When TiV3N4 (P63/mmc) is calculated with r2SCAN, the density is 6.09 g/cm³, the energy above competing phases is 80 meV/atom, the cohesive energy is 6.15 eV/atom and the states at Fermi level is 0.35 per eV per atom.

We ran r2SCAN on Nb2Fe (P4_2/mnm) and found that its bulk modulus is 169 GPa.

When Sm2MoO6 (C2/c) is calculated with r²SCANh, the density is 6.76 g/cm³ and the energy above competing phases is -61 meV/atom.

When YMo2N3 (P-31m) is calculated with r2SCAN, the energy of formation is -1.02 eV/atom.

When BaCu3O4 (P2/m) is calculated with r²SCANh, the computed least direct gap is 2.38 eV, the density is 6.39 g/cm³ and the energy above competing phases is 98 meV/atom.

We ran r2SCAN on Mn4Rh2GaSi (P-4m2) and found that its largest atomic moment is 3.73 μB, its magnetisation is 0.10 T, its size of the spin polarisation at Fermi level is 63 % and its lead of parallel spins over the best other order is -188 meV per magnetic atom.

We ran r2SCAN on ZrFe5Ge (Pmma) (remark: the magnetic order is undecided) and found that its net moment is 1.80 μB/atom.

We ran r²SCAN+rVV10 on Ca6MnBi3N2 (I4/mmm) and found that its volume is 24.1 Å³/atom.

We ran r2SCAN on the BeB2C2 (100) surface (Pnnm) and found that its ionization energy is 4.99 eV.

We ran r2SCAN on B1 rubidium fluoride and found that its volume is 22.4 Å³/atom. As measured, RbF (Fm-3m) has a volume of 22.43 Å³/atom (diffraction).

When MgAlAsTe (P3m1) is calculated with r²SCAN+rVV10, the computed band gap is 0.79 eV.

When Ca4ZrSi4O14·5H2O (P1) is calculated with r²SCAN+rVV10, the net moment is 0.00 μB/atom.

We ran r2SCAN on the (101) surface of BaClF5 (I4/mcm) and found that its surface energy is 0.16 J/m2.

We ran r²SCAN+DMFT at 600 K with a fixed double counting on Ta4MnC5 (R-3m) (double counting: fixed, bands: r2scan, kelvin: 600) and found that its magnetic ions' share of the states at the poorer edge of the gap by DMFT, taken as 0 if there is no gap or a wide band sets it is 0.00 %.

We ran r²SCAN+DMFT at 600 K with a fixed double counting, paramagnetic on beta-V3S and found that its paramagnet's gap by DMFT is 0.0 eV, its mass enhancement by DMFT is 1.23, its electronic heat capacity coefficient γ by DMFT, per formula unit is 6.3 mJ/(mol K²), its largest instantaneous local moment along one axis by DMFT is 1.84 μB and its paramagnet's largest lasting local moment along one axis by DMFT is 0.11 μB.

When BiSc3Te6 (Fdd2) is calculated with r²SCAN+rVV10, the energy of formation is -1.12 eV/atom.

We ran r²SCAN+U on Cu5MnGa6O13 (P-6m2) and found that its computed band gap is 0.00 eV.

We ran r²SCAN+U on CrRh3O6 (Pbca) and found that its volume is 10.1 Å³/atom.

We ran r2SCAN on the Co2Si3 (01-11) surface (P-3m1) (no spin) and found that its surface energy is 1.35 J/m2.

When VMn5C3 (P2/m) is calculated with r2SCAN, the energy of formation is -0.12 eV/atom.

When Mn2Sn (Fm-3m) is calculated with r²SCAN+rVV10, the largest atomic moment is 4.21 μB, the magnetisation is 0.00 T and the lead of parallel spins over the best other order is -198 meV per magnetic atom. Experimentally, Mn2Sn (P63/mmc) has a saturation magnetisation of 0.59 T (at liquid air temperature).

We ran spin-polarised G0W0@r²SCAN+U (with r²SCAN+U's spin-orbit coupling added) on Cu2ZnMnIn2O6 (Pm) (start: r²SCAN+U) and found that its margin from the conduction edge up to the lowest empty d level by G0W0 from r2SCAN+U with spin-orbit coupling is 4.15 eV.

When Al2WO6 (Pbcn) is calculated with r2SCAN, the density is 6.49 g/cm³, the energy above competing phases is 22 meV/atom and the cohesive energy is 6.42 eV/atom.

We ran r2SCAN on Sc6Ge (C2/m) and found that its volume is 23.4 Å³/atom.